Comparing methods with experiment: band gap

U3Ni3Bi4 (I-43d). Experiment gives 0.1 eV (Arrhenius fit of resistivity). Calculations give 0.00 eV with GGA-PBEsol and 0.18 eV with r²SCAN.

alpha-MgCl2 (R-3m). In the lab it is 9.2 eV and 7.5 eV (estimated from Cl K X-ray emission and absorption spectra). Calculations give 6.97 eV with HSE06, 8.55 eV with GW (G0W0 from r2SCAN), 8.14 eV with GW (G0W0 from PBE), 8.07 eV with GW (G0W0 from PBEsol) and 5.59 eV with GGA-PBE.

PtPb4 (P4/nbm). Measurements give 0 eV (a metal, no gap). Calculations give 0.00 eV with GGA-PBE, 0.00 eV with r²SCAN, 0.00 eV with r2SCAN+SOC, 0.00 eV with GGA-PBEsol and 0.00 eV with PW91.

hcp Sc. Experiment gives 0 eV (a metal, no gap). Calculations give 0.00 eV with vdW-DF2, 0.00 eV with GGA-PBEsol, 0.00 eV with HSE06, 0.00 eV with LDA and 0.00 eV with GGA-PBE.